Computed values

## Cu3Ru2NiCo (Imm2, #44)
PBEsol+DMFT results
largest long-lived d-shell local moment in the paramagnetic state: 0.635 μ_B
maximum equal-time d-shell moment: 1.590 μ_B
quasi-particle mass in units of the bare band mass: 1.573

## CsC2O2 (C2/m, #12)
r2SCAN meta-GGA results
a-axis length: 11.12 Å
b-axis lattice constant: 7.018 Å
unit-cell edge length c: 4.836 Å
experimental value: a = 11.177, b = 7.045, c = 4.742 Å (295 K, X-ray powder diffraction, on the paper's own axes)

## Al2GeO5 (Cmcm, #63)
PBEsol+D3 results
remark: doubtful: it includes the strain energy of another functional's geometry
heat of formation: -2.6 eV atom⁻¹

## Al2BP2As (P3m1), (11-20) surface, 5.5 Å film
PBEsol+D3(BJ) results
remark: doubtful: it includes the strain energy of another functional's geometry
E_surf: 1.3 J/m²

## Sn2CuPt9 (P4/mmm, #123), Au-for-Pt substitution (Au_Pt) (site 4 of 4), on 1 of 18 sublattice sites
r2SCAN meta-GGA results
a-axis length: 3.984 Å
unit-cell edge length c: 11.93 Å
mean dopant–neighbour distance over the 12 closest atoms: 2.819 Å
relative variation of the volume per atom: 0.660 %

## W3Ta2C5 (P-6m2, #187)
r2SCAN+rVV10 results
average DOS within approximately ±0.4 eV of the Fermi level: 0.398 states/eV per atom

## AlTl2NaF6 (Fm-3m, #225), Hg-for-Tl substitution (Hg_Tl), on 1 of 8 sublattice sites
r2SCAN meta-GGA results
substitution energy E_sub: 2.5 eV

## CuGe2P3 (Cc, #9), (010) surface plane, thickness t = 11.3 Å
r2SCAN meta-GGA results
E_surf: 0.9 J/m²